Simulation summary

formula; space group; system; functional; remark; atomic volume [Å^3/atom]; measured
Ta2CB; P-3m1; -; SevenNet-l3i5 (machine-learned potential); -; 12.5; -
HgZn₅S₆; C222; -; Stillinger-Weber (force field); -; 20.7; -
Sn₃Ge₂Si₃; Cm; -; PET-OMat-S (machine-learned potential); -; 26.8; -
Fr₄Br₃I; Cmmm; -; PET-MAD-S 1.6 (machine-learned potential); doubtful: it relaxed to a cell whose proportions differ from the given one's by over 8%; 53.3; -
HfZrW4; F-43m; -; PET-OMat-S (machine-learned potential); -; 18.6; -
Ti₂Mo₂S₅Te₃; P3m1; +0.75% strain applied along the [11̄00] axis; HSE06+D3(BJ); -; 19.7; -
Hf₃Pt₂; C2/m; -; HSEsol; doubtful: this method may have relaxed the cell to another structure than the given one; 20.7; -
Ag₂O₃ (silver(III) oxide); Fdd2; -; PET-OMAD-S (machine-learned potential); -; 12.3; volume 12.36 Å³/atom (diffraction)